We ran DFT (r2SCAN) on lutecium (space group P6₃/mmc) and found that its volume per atom is 29.2 Å^3/atom. As measured, it has a volume of 29.50 Å³/atom (diffraction).
When β-PdCu is calculated with SG4, the volume per atom is 13.0 Å^3/atom. As measured, it has a volume of 13.34 Å³/atom (diffraction).
When BaSrAu₂As₂ (space group P-3m1) (m/n superlattice, m = 1, n = 1) is calculated with optPBE-vdW, the volume per atom is 26.9 Å^3/atom.
When CuInSeS (space group P-4) (m/n superlattice, m = 2, n = 2) is calculated with N12, the volume per atom is 22.5 Å^3/atom.
When ordered RuSi₀.₅Ge₀.₅ (space group Fm-3m) (m/n superlattice, m = 1, n = 1) is calculated with DFT (r2SCAN), the volume per atom is 13.0 Å^3/atom.
When Ba₂ZnHgO₄ (space group P2₁/m) (m/n superlattice, m = 2, n = 2) is calculated with DFT (r2SCAN), the volume per atom is 23.1 Å^3/atom.
We ran r²SCAN+SOC on Fr₂ZnCdAs₂ (space group P-6m2) (m/n superlattice, m = 1, n = 1) and found that its volume per atom is 34.2 Å^3/atom.
When Pd6SeS (space group Amm2) (1 + 1 superlattice) is calculated with DFT (PBEsol), the volume per atom is 15.6 Å^3/atom.
We ran DFT (r2SCAN) on PtSiGe (space group P4/mmm) (2 + 2 superlattice) and found that its volume per atom is 17.1 Å^3/atom.
When CsScO2 (space group R-3m) is calculated with DFT (r2SCAN), the volume per atom is 16.1 Å^3/atom.
When Al₆N₃P₂As (space group Pm) is calculated with SevenNet-0 (machine-learned potential), the volume per atom is 15.1 Å^3/atom.
When RbScS₂ (space group R3m) is calculated with PET-OMAD-S (machine-learned potential), the volume per atom is 23.6 Å^3/atom. In experiments on RbScS2 (R-3m), the volume is 23.98 Å³/atom (293 K, diffraction).
When K₂Rh₂SeS₃ (space group Cm) is calculated with hybrid DFT (HSE06), the volume per atom is 20.8 Å^3/atom.
We ran PET-MAD-S 1.6 (machine-learned potential) on AlGa (space group Amm2) (1 + 1 superlattice) and found that its volume per atom is 17.6 Å^3/atom.
We ran PET-OMat-S (machine-learned potential) on BaCuSb (space group P63/mmc) and found that its volume per atom is 29.6 Å^3/atom.
We ran PET-OMAD-S (machine-learned potential) on Ti₄ZnGaN₂ (space group P-6m2) (m/n superlattice, m = 1, n = 1) and found that its volume per atom is 12.7 Å^3/atom.
When In₂GaAlAs₄ (space group Cm) is calculated with DFT (r2SCAN), the volume per atom is 25.6 Å^3/atom.
When LuScSe₂ (space group P-6m2) (m/n superlattice, m = 2, n = 2) is calculated with DFT (PBEsol), the volume per atom is 20.6 Å^3/atom.
We ran DFT (r2SCAN) on BaSrS6 (space group C2) (1 + 1 superlattice) and found that its volume per atom is 27.0 Å^3/atom.
When TiMoMgC (space group P6₃mc) is calculated with PET-OMat-S (machine-learned potential), the volume per atom is 14.8 Å^3/atom.
When W6SnPb (space group Pm-3) (1 + 1 superlattice) is calculated with DFT (r2SCAN), the volume per atom is 17.0 Å^3/atom.
When AgAuAl2S4 (space group P3m1) (1 + 1 superlattice) is calculated with PET-OMat-S (machine-learned potential), the volume per atom is 18.6 Å^3/atom.
We ran DFT (r2SCAN) on SrO (space group P63/mmc) and found that its volume per atom is 16.9 Å^3/atom. In the lab, SrO (Fm-3m) shows a volume of 17.19 Å³/atom (298 K, diffraction).
We ran DFT (r2SCAN) on Mn₂Co₂SiGe (space group P-3m1) (m/n superlattice, m = 2, n = 2) (remark: doubtful) and found that its volume per atom is 12.3 Å^3/atom.
We ran DFT (PBEsol) on Cu₃Ni₃Sn₂ (space group P-3m1) (m/n superlattice, m = 2, n = 2) and found that its volume per atom is 13.1 Å^3/atom.
We ran DFT (r2SCAN) on Pb₃SeSI₂ (space group P2/m) (m/n superlattice, m = 2, n = 2) and found that its volume per atom is 36.7 Å^3/atom.
We ran rev-vdW-DF2 on ordered Sn₀.₅Ge₀.₅S (space group Pmc2₁) (m/n superlattice, m = 3, n = 3) and found that its volume per atom is 22.9 Å^3/atom.
When ordered Ta₀.₅Nb₀.₅As₂ (space group P2/m) (m/n superlattice, m = 1, n = 1) is calculated with MACE-MPA-0 (machine-learned potential), the volume per atom is 18.1 Å^3/atom.
We ran DFT (PBEsol) on Cs₂BaSrSb₂ (space group Pmma) (m/n superlattice, m = 2, n = 2) and found that its volume per atom is 48.3 Å^3/atom.
We ran HSE12 on Sc3Sb2Te (space group P-3m1) and found that its volume per atom is 25.2 Å^3/atom.
When NbSeS (space group R3m) (m/n superlattice, m = 1, n = 1) is calculated with rev-vdW-DF2, the volume per atom is 20.8 Å^3/atom.
When Ta₂VMn (space group P4/mmm) is calculated with DFT (PBEsol), the volume per atom is 14.6 Å^3/atom.